Calculated properties

r2SCAN+D3(BJ) gives TaSn3Se8 (P2/m) a lattice constant a of 6.187 Å, a lattice constant b of 3.727 Å, a lattice constant c of 13.43 Å, a density of 6.266 g/cm³, a mean distance to the nearest neighbour of 2.649 Å and a β of the conventional cell of 90.54 °.
r²SCAN predicts that Ti3VAl2C2 (P3m1) (+1% biaxial strain in the (0001) plane) has a lattice constant a of 3.038 Å, a lattice constant c of 13.51 Å, a density of 4.192 g/cm³, a mean distance to the nearest neighbour of 2.269 Å, a shortest distance from Al to its first shell of neighbours of 2.760 Å and a longest distance from Al to its first shell of neighbours of 3.038 Å.
GGA-PBE gives Sn$_5$SbAs$_6$ (No. 8) (-0.5% biaxial strain in the (100) plane) a lattice constant a of 7.323 Å, a lattice constant b of 11.99 Å, a lattice constant c of 7.830 Å, a density of 6.189 g/cm³, a mean distance to the nearest neighbour of 2.708 Å and a shortest distance from Sb to its first shell of neighbours of 2.691 Å.
GGA-PBEsol gives CuZr (No. 8) a lattice constant a of 6.426 Å, a lattice constant b of 8.157 Å, a lattice constant c of 5.322 Å, a density of 7.618 g/cm³, a mean distance to the nearest neighbour of 2.611 Å and a β of the conventional cell of 104.7 °. In experiments on CuZr (amorphous, metallic glass), the density is 7.33 g/cm³.
GGA-PBEsol predicts that TaSiC$_2$ (No. 186) (+3.6% biaxial strain in the (0001) plane) has a lattice constant a of 3.321 Å, a lattice constant c of 10.67 Å, a density of 7.598 g/cm³, a mean distance to the nearest neighbour of 1.981 Å, a shortest distance from Si to its first shell of neighbours of 1.945 Å and a longest distance from Si to its first shell of neighbours of 1.974 Å.
GGA-PBE gives MnCo$_7$ (No. 35) (+1% uniaxial strain along [100]) a lattice constant a of 5.017 Å, a lattice constant b of 8.189 Å, a lattice constant c of 4.318 Å, a density of 8.752 g/cm³, a mean distance to the nearest neighbour of 2.466 Å and a shortest distance from Mn to its first shell of neighbours of 2.483 Å.
rev-vdW-DF2 predicts that WMoO6 (P21/m) (P21/m order with 0% unlike pairs) has a lattice constant a of 3.840 Å, a lattice constant b of 3.738 Å, a lattice constant c of 14.21 Å, a density of 6.122 g/cm³, a mean distance to the nearest neighbour of 1.788 Å and a β of the conventional cell of 91.66 °.
GGA-PBEsol gives CaHgF$_3$ (No. 161) a lattice constant a of 6.098 Å, a lattice constant c of 15.30 Å, a density of 6.018 g/cm³ and a mean distance to the nearest neighbour of 2.298 Å.
r²SCAN predicts that TiV$_2$NbO$_8$ (No. 65) has a lattice constant a of 6.522 Å, a lattice constant b of 6.548 Å, a lattice constant c of 5.919 Å, a density of 4.870 g/cm³ and a mean distance to the nearest neighbour of 1.953 Å.
PBE+D3(BJ) gives ordered GaSe$_{0.875}$S$_{0.125}$ (No. 156) (+0.5% biaxial strain in the (0001) plane) a lattice constant a of 3.770 Å, a lattice constant c of 31.46 Å, a density of 4.899 g/cm³, a mean distance to the nearest neighbour of 2.452 Å, a shortest distance from Ga to its first shell of neighbours of 2.397 Å and a longest distance from Ga to its first shell of neighbours of 2.476 Å.
LDA predicts that ordered Ga$_{0.5}$Al$_{0.5}$N (No. 156) (-1.5% uniaxial strain along [11-20]) has a lattice constant a of 3.124 Å, a lattice constant c of 5.074 Å, a density of 4.879 g/cm³, a mean distance to the nearest neighbour of 1.892 Å, a shortest distance from Ga to its first shell of neighbours of 1.912 Å and a longest distance from Ga to its first shell of neighbours of 1.942 Å.
GGA-PBE gives ordered K$_{0.5}$Li$_{0.5}$HO (No. 38) a lattice constant a of 3.746 Å, a lattice constant b of 3.820 Å, a lattice constant c of 10.75 Å, a density of 1.728 g/cm³ and a mean distance to the nearest neighbour of 1.368 Å.
GGA-PBE gives zeta-diniobium pentoxide (-1% uniaxial strain along [010]) a lattice constant a of 12.91 Å, a lattice constant b of 4.892 Å, a lattice constant c of 5.654 Å, a density of 5.091 g/cm³, a mean distance to the nearest neighbour of 1.864 Å and a shortest distance from Nb to its first shell of neighbours of 1.807 Å. As measured, Nb2O5 (C2/c) has a = 12.73 Å (crystal structure determination, on the paper's own axes). As measured, unstrained Nb2O5 (B, C2/c) has a density of 5.29 g/cm³ (X-ray).
GGA-PBE gives ordered Ge$_{0.5}$Si$_{0.5}$O$_2$ (No. 164) (at 4 GPa) a lattice constant a of 5.381 Å, a lattice constant c of 8.909 Å, a density of 2.449 g/cm³, a mean distance to the nearest neighbour of 1.645 Å, a shortest distance from Si to its first shell of neighbours of 1.604 Å and a longest distance from Si to its first shell of neighbours of 1.627 Å.
PBE+D3(BJ) predicts that ZnSn$_3$O$_4$ (No. 25) (at 4.5 GPa) has a lattice constant a of 3.754 Å, a lattice constant b of 7.606 Å, a lattice constant c of 4.324 Å, a density of 6.530 g/cm³ and a mean distance to the nearest neighbour of 2.109 Å.
GGA-PBE predicts that CsAgCl$_2$ (No. 63) has a lattice constant a of 4.472 Å, a lattice constant b of 19.51 Å, a lattice constant c of 5.777 Å, a density of 4.107 g/cm³ and a mean distance to the nearest neighbour of 2.817 Å. Experimentally, it has a = 4.376, b = 19.186, c = 5.685 Å (on the paper's own axes).
GGA-PBE gives ordered Sn$_{0.5}$Ge$_{0.5}$Te (No. 6) (+2% biaxial strain in the (001) plane) a lattice constant a of 4.621 Å, a lattice constant b of 4.451 Å, a lattice constant c of 6.306 Å, a density of 5.728 g/cm³, a mean distance to the nearest neighbour of 2.907 Å and a shortest distance from Ge to its first shell of neighbours of 2.835 Å.
GGA-PBEsol predicts that TiSiC$_2$ (No. 156) (+1.5% biaxial strain in the (0001) plane) has a lattice constant a of 3.289 Å, a lattice constant c of 4.944 Å, a density of 3.583 g/cm³, a mean distance to the nearest neighbour of 1.919 Å, a shortest distance from Si to its first shell of neighbours of 1.879 Å and a longest distance from Si to its first shell of neighbours of 1.951 Å.
r²SCAN gives B1 titanium(IV) carbide (at 4 GPa) a lattice constant a of 4.312 Å, a density of 4.962 g/cm³, a mean distance to the nearest neighbour of 2.156 Å, a shortest distance from C to its first shell of neighbours of 2.156 Å, a longest distance from C to its first shell of neighbours of 2.156 Å and a change in volume of -1.478 %. As measured, TiC (Fm-3m) at ambient pressure has a = 4.33 Å. As measured, TiC (fcc, Fm-3m) at ambient pressure has a density of 4.94 g/cm³.
GGA-PBEsol gives tetragonal pentamolybdenum trisilicide (+4.5% biaxial strain in the (110) plane) a lattice constant a of 9.690 Å, a lattice constant c of 5.089 Å, a density of 7.861 g/cm³, a mean distance to the nearest neighbour of 2.533 Å, a shortest distance from Mo to its first shell of neighbours of 2.497 Å and a longest distance from Mo to its first shell of neighbours of 3.346 Å. In experiments on unstrained Mo5Si3 (I4/mcm), the density is 8.14 g/cm³ (X-ray). In experiments on unstrained Mo5Si3 (tI32, I4/mcm), a = 9.62 Å.
GGA-PBEsol predicts that ZrTa$_7$C$_8$ (No. 139) (+1.2% biaxial strain in the (001) plane) has a lattice constant a of 4.526 Å, a lattice constant c of 17.77 Å, a density of 13.27 g/cm³, a mean distance to the nearest neighbour of 2.212 Å, a shortest distance from Ta to its first shell of neighbours of 2.192 Å and a longest distance from Ta to its first shell of neighbours of 2.263 Å.
PBE+D3(BJ) predicts that ordered W$_{0.5}$Mo$_{0.5}$S$_{1.5}$Se$_{0.5}$ (No. 156) has a lattice constant a of 3.181 Å, a lattice constant c of 12.28 Å, a density of 7.018 g/cm³, a mean distance to the nearest neighbour of 2.425 Å, a shortest distance from S to its first shell of neighbours of 2.398 Å and a longest distance from S to its first shell of neighbours of 2.414 Å.
GGA-PBEsol predicts that GeZrO$_4$ (No. 65) (+1% uniaxial strain along [010]) has a lattice constant a of 6.543 Å, a lattice constant b of 6.745 Å, a lattice constant c of 3.054 Å, a density of 5.615 g/cm³, a mean distance to the nearest neighbour of 1.945 Å and a shortest distance from Ge to its first shell of neighbours of 1.894 Å.
PBE+D3(BJ) predicts that ordered W$_{0.5}$Mo$_{0.5}$SSe (No. 187) (-1.5% biaxial strain in the (0001) plane) has a lattice constant a of 3.163 Å, a lattice constant c of 12.52 Å, a density of 7.683 g/cm³, a mean distance to the nearest neighbour of 2.459 Å, a shortest distance from Se to its first shell of neighbours of 2.507 Å and a longest distance from Se to its first shell of neighbours of 2.507 Å.